First-principles data

r2SCAN meta-GGA gives Hf3Ti5N8 (space group P2/m, monoclinic) (biaxial ε∥ = +1%, (001) plane) a lattice constant a of 5.405 Å, a lattice constant b of 3.119 Å, a lattice constant c of 10.10 Å, a density of 8.789 g/cm³, a mean distance to the nearest neighbour of 2.159 Å and a shortest distance from Ti to its first shell of neighbours of 2.120 Å. DFT (PBEsol) predicts that CuZr (space group Cm) (-1.2% biaxial strain in the (100) plane) has a lattice constant a of 6.499 Å, a lattice constant b of 8.066 Å, a lattice constant c of 5.290 Å, a density of 7.642 g/cm³, a mean distance to the nearest neighbour of 2.597 Å and a shortest distance from Cu to its first shell of neighbours of 2.502 Å. In experiments on unstrained CuZr (amorphous, metallic glass), the density is 7.33 g/cm³. DFT (PBEsol) predicts that CuInSn2O6 (space group Pmm2, orthorhombic) has a lattice constant a of 3.432 Å, a lattice constant b of 7.926 Å, a lattice constant c of 5.106 Å, a density of 6.120 g/cm³ and a mean distance to the nearest neighbour of 2.006 Å. r2SCAN meta-GGA predicts that W3Ge2Si4 (space group Cm, monoclinic) (under 4 GPa pressure) has a lattice constant a of 8.522 Å, a lattice constant b of 3.229 Å, a lattice constant c of 9.699 Å, a density of 10.88 g/cm³, a mean distance to the nearest neighbour of 2.594 Å and a shortest distance from Si to its first shell of neighbours of 2.576 Å. PBE+U predicts that LiEuRh (space group Pnma, orthorhombic) has a lattice constant a of 7.281 Å, a lattice constant b of 4.159 Å and a lattice constant c of 16.76 Å. DFT (PBE) gives W2Fe21C6 (space group Fm-3m, cubic) a lattice constant a of 10.47 Å. In the lab, W2Fe21C6 (Fm-3m) shows a = 10.54 Å (Cr23C6 type). DFT (PBEsol) predicts that GaAl2As3 (space group P3m1, trigonal) (biaxial ε∥ = +2.4%, (0001) plane) has a lattice constant a of 4.119 Å, a lattice constant c of 9.724 Å, a density of 4.050 g/cm³, a mean distance to the nearest neighbour of 2.466 Å, a shortest distance from Al to its first shell of neighbours of 2.461 Å and a longest distance from Al to its first shell of neighbours of 2.500 Å. DFT (PBE) gives Nb2CoB2 (space group P4/mnc) a lattice constant a of 5.843 Å and a lattice constant c of 6.683 Å. rev-vdW-DF2 predicts that PbBrI (space group P3m1, trigonal) (biaxial ε∥ = -0.8%, (0001) plane) has a lattice constant a of 4.459 Å, a lattice constant c of 6.697 Å, a density of 5.962 g/cm³, a mean distance to the nearest neighbour of 3.121 Å, a shortest distance from Pb to its first shell of neighbours of 3.066 Å and a longest distance from Pb to its first shell of neighbours of 3.233 Å. DFT (PBE) predicts that TaNbCN (space group Cm) (at 1.5 GPa) has a lattice constant a of 7.731 Å, a lattice constant b of 3.000 Å, a lattice constant c of 5.195 Å, a density of 11.13 g/cm³, a mean distance to the nearest neighbour of 2.229 Å and a shortest distance from Nb to its first shell of neighbours of 2.231 Å. DFT (PBEsol) predicts that Ti5C2N3 (space group R-3m) (-2% biaxial strain in the (0001) plane) has a lattice constant a of 2.939 Å, a lattice constant c of 37.20 Å, a density of 5.469 g/cm³, a mean distance to the nearest neighbour of 2.094 Å, a shortest distance from Ti to its first shell of neighbours of 2.085 Å and a longest distance from Ti to its first shell of neighbours of 2.116 Å. DFT (PBEsol) predicts that triiron tetraselenide (space group C2/m, monoclinic) (in the ferromagnetic phase) (remark: doubtful) has a lattice constant a of 11.79 Å. DFT (PBEsol) gives InCuO (space group Cmme) (at 15 GPa) a lattice constant a of 5.929 Å, a lattice constant b of 8.822 Å, a lattice constant c of 3.042 Å, a density of 8.113 g/cm³, a mean distance to the nearest neighbour of 1.977 Å and a shortest distance from In to its first shell of neighbours of 2.247 Å. r2SCAN meta-GGA predicts that HfZr2VN4 (space group Pmm2, orthorhombic) has a lattice constant a of 3.203 Å, a lattice constant b of 4.499 Å, a lattice constant c of 6.322 Å, a density of 8.529 g/cm³ and a mean distance to the nearest neighbour of 2.222 Å. DFT (PBEsol) gives barium iron molybdate (space group I4/mmm, tetragonal) a lattice constant a of 5.691 Å, a lattice constant c of 8.034 Å, a density of 6.669 g/cm³ and a mean distance to the nearest neighbour of 2.138 Å. Measurements on it find a = 5.71, c = 8.069 Å (tetragonal double perovskite, 290 K, neutron diffraction). r2SCAN meta-GGA gives Sc2AsPO8 (space group I-4m2, tetragonal) a lattice constant a of 6.679 Å, a lattice constant c of 5.969 Å, a density of 4.039 g/cm³, a mean distance to the nearest neighbour of 1.705 Å, a shortest distance from Sc to its first shell of neighbours of 2.114 Å and a longest distance from Sc to its first shell of neighbours of 2.333 Å. r2SCAN meta-GGA predicts that LiAg3Pd2H4 (space group Amm2) (-1% uniaxial strain along [100]) has a lattice constant a of 4.523 Å, a lattice constant b of 4.594 Å, a lattice constant c of 10.75 Å, a density of 8.142 g/cm³, a mean distance to the nearest neighbour of 1.819 Å and a shortest distance from Pd to its first shell of neighbours of 1.681 Å. DFT (PBEsol) predicts that CaIn2Si2 (space group P4mm) (+1% uniaxial strain along [001]) has a lattice constant a of 4.341 Å, a lattice constant c of 7.226 Å, a density of 3.975 g/cm³, a mean distance to the nearest neighbour of 2.782 Å, a shortest distance from Si to its first shell of neighbours of 2.689 Å and a longest distance from Si to its first shell of neighbours of 3.170 Å. DFT (PBEsol) gives CoAgAl2 (space group P4/mmm) a lattice constant a of 2.850 Å, a lattice constant c of 6.704 Å, a density of 6.733 g/cm³, a mean distance to the nearest neighbour of 2.540 Å, a shortest distance from Ag to its first shell of neighbours of 2.810 Å and a longest distance from Ag to its first shell of neighbours of 2.850 Å. r2SCAN meta-GGA predicts that InZnSiN3 (space group Cc, monoclinic) has a lattice constant a of 9.748 Å, a lattice constant b of 5.640 Å, a lattice constant c of 5.170 Å, a density of 5.848 g/cm³, a mean distance to the nearest neighbour of 1.847 Å and a β of the conventional cell of 90.08 °. PBE+D3(BJ) predicts that Mo4S5SeTe2 (space group P3m1, trigonal) (under 4 GPa pressure) has a lattice constant a of 3.207 Å, a lattice constant c of 24.14 Å, a density of 6.784 g/cm³, a mean distance to the nearest neighbour of 2.453 Å, a shortest distance from Se to its first shell of neighbours of 2.513 Å and a longest distance from Se to its first shell of neighbours of 2.513 Å. DFT (PBEsol) predicts that ZrSiS (space group P4/nmm) (at 6 GPa) has a lattice constant a of 3.478 Å, a lattice constant c of 7.899 Å, a density of 5.259 g/cm³ and a mean distance to the nearest neighbour of 2.557 Å. Experimentally, ZrSiS (P4/nmm) at ambient pressure has a = 3.55, c = 8.07 Å (diffraction). Experimentally, ZrSiS (tetragonal, P4/nmm) at ambient pressure has a density of 4.96 g/cm³ (calculated from X-ray cell). DFT-LDA predicts that TiWO5 (space group I4mm) (at 6 GPa) has a lattice constant a of 5.081 Å, a lattice constant c of 8.881 Å, a density of 4.514 g/cm³, a shortest distance from Ti to its first shell of neighbours of 1.811 Å, a longest distance from Ti to its first shell of neighbours of 1.850 Å and a change in volume of -4.139 %. DFT (PBE) gives Tb4Co4Ge7 (space group I4/mmm, tetragonal) a lattice constant a of 13.76 Å and a lattice constant c of 5.408 Å. DFT (PBEsol) predicts that Ba2LaNbO6 (space group C2/m, monoclinic) (biaxial ε∥ = -2%, (001) plane) has a lattice constant a of 10.26 Å, a lattice constant b of 5.933 Å, a lattice constant c of 6.183 Å, a density of 6.402 g/cm³, a mean distance to the nearest neighbour of 2.175 Å and a shortest distance from Ba to its first shell of neighbours of 2.719 Å. DFT (PBE) gives Co2SiGe (space group Pmc2_1, orthorhombic) (-0.8% axial strain in the [100] direction) a lattice constant a of 3.021 Å, a lattice constant b of 6.098 Å, a lattice constant c of 5.386 Å, a density of 7.316 g/cm³, a mean distance to the nearest neighbour of 2.310 Å and a shortest distance from Ge to its first shell of neighbours of 2.334 Å. r2SCAN meta-GGA gives IrO2 (space group P42/mnm) a lattice constant a of 4.507 Å, a lattice constant c of 3.178 Å, a density of 11.54 g/cm³ and a mean distance to the nearest neighbour of 1.967 Å. In the lab, it shows a = 4.499, c = 3.155 Å (rutile) and a density of 11.7 g/cm³ (tetragonal, 298 K). DFT (PBEsol) predicts that HfMoO5 (space group I4mm, tetragonal) (under 5 GPa pressure) has a lattice constant a of 5.233 Å, a lattice constant c of 9.380 Å, a density of 4.583 g/cm³ and a mean distance to the nearest neighbour of 1.835 Å. DFT (PBE) predicts that ZrTaNbN3 (space group C2/c, monoclinic) (+1% axial strain in the [001] direction) has a lattice constant a of 5.531 Å, a lattice constant b of 9.362 Å, a lattice constant c of 5.509 Å, a density of 9.974 g/cm³, a mean distance to the nearest neighbour of 2.197 Å and a shortest distance from Nb to its first shell of neighbours of 2.226 Å. DFT (PBE) gives hafnium titanate (space group P2_12_12, orthorhombic) (biaxial ε∥ = -3%, (001) plane) a lattice constant a of 4.590 Å, a lattice constant b of 4.961 Å, a lattice constant c of 5.863 Å, a density of 7.223 g/cm³, a mean distance to the nearest neighbour of 1.945 Å and a shortest distance from O to its first shell of neighbours of 1.885 Å. As measured, unstrained HfTiO4 (Pbcn) has a density of 7.21 g/cm³. DFT (PBEsol) predicts that Pd4GeSn (space group P-6m2) has a lattice constant a of 4.401 Å, a lattice constant c of 5.570 Å, a density of 10.97 g/cm³ and a mean distance to the nearest neighbour of 2.611 Å. DFT-LDA predicts that Ni4GeSi3 (space group R3) has a lattice constant a of 6.319 Å, a lattice constant c of 7.838 Å, a density of 7.198 g/cm³, a mean distance to the nearest neighbour of 2.345 Å, a shortest distance from Si to its first shell of neighbours of 2.328 Å and a longest distance from Si to its first shell of neighbours of 2.803 Å.